Simulation summary

Formula & Space group & experiment & Functional & Result \\
\hline
hexagonal Au$_2$Ga intermetallic & P6$_3$/mmc, No. 194 & Au2Ga (Cmc21): volume 16.81 Å³/atom (diffraction) & PET-OMat-S (machine-learned potential) & atomic volume 19.8 Å3/atom \\
hexagonal NbRuPd intermetallic & P6$_3$/mmc, No. 194 & - & LDA & formation energy -0.20 eV atom⁻¹ \\